Computed values

Mg3CdSSeTe2 (Cm) by PET-MAD-S 1.6 (machine-learned potential) (remark: without LO-TO splitting) => highest Γ-point phonon frequency 314 1/cm
InAl4N5 (R-3m), -0.8% biaxial strain in the (0001) plane by r²SCAN => cell volume per atom 9.0 Å³/atom
Mg$_{2}$Al$_{2}$S$_{2}$Se$_{3}$ (No. 164) by PET-OMat-S+D3(BJ) (machine-learned potential) => elastic stiffness constant C$_{44}$ 13.48 GPa, ν$_{H}$ 0.264
BeSe (No. 129), [100] axis strained uniaxially by +1% by LDA (remark: without LO-TO splitting) => highest Γ-point phonon frequency 616 1/cm; vs measured: BeSe (F-43m): highest zone-centre phonon 501 cm⁻¹ (film, Raman scattering)
Mo3HfCN3 (P4mm) by HSE => calculated bandgap 0.00 eV
Ag$_{2}$SeI$_{4}$ (No. 87) by MACE-MPA-0 (machine-learned potential) => lowest Γ-point phonon frequency excluding acoustic modes (imaginary reported as negative) 32.99 1/cm
CaO (No. 194), (0001) plane strained biaxially by -0.75% by rigid-ion Morse (force field) => cell volume per atom 13.6 Å³/atom; vs measured: unstrained CaO (Fm-3m): volume 13.95 Å³/atom (298 K, diffraction)
SrMgSe$_{2}$ (No. 166) by PET-OMat-S (machine-learned potential) => lowest Γ-point phonon frequency excluding acoustic modes (imaginary reported as negative) 108.7 1/cm
AlB2-type VB2 (P6/mmm) by HSE (remark: without LO-TO splitting) => highest Γ-point phonon frequency 958 1/cm
BaPdN (No. 131) by GGA-PBEsol => density of states within about 0.2 eV of the Fermi energy 0.398 states/eV per atom, polycrystalline shear modulus in the Voigt-Reuss-Hill approximation 37.48 GPa, Young's modulus E in the Hill approximation 98.70 GPa, elastic stiffness constant C$_{11}$ 208.1 GPa, elastic stiffness constant C$_{12}$ 55.84 GPa, elastic stiffness constant C$_{13}$ 50.72 GPa
ScGa$_{5}$N$_{6}$ (No. 156) by PET-MAD-S 1.6 (machine-learned potential) (remark: without LO-TO splitting) => highest Γ-point phonon frequency 738 1/cm
Hf$_{3}$PtSe$_{8}$ (No. 164), +1.6% equibiaxial strain in (0001), other strain components zero by HSE06+D3(BJ) (remark: without LO-TO splitting) => highest Γ-point phonon frequency 245 1/cm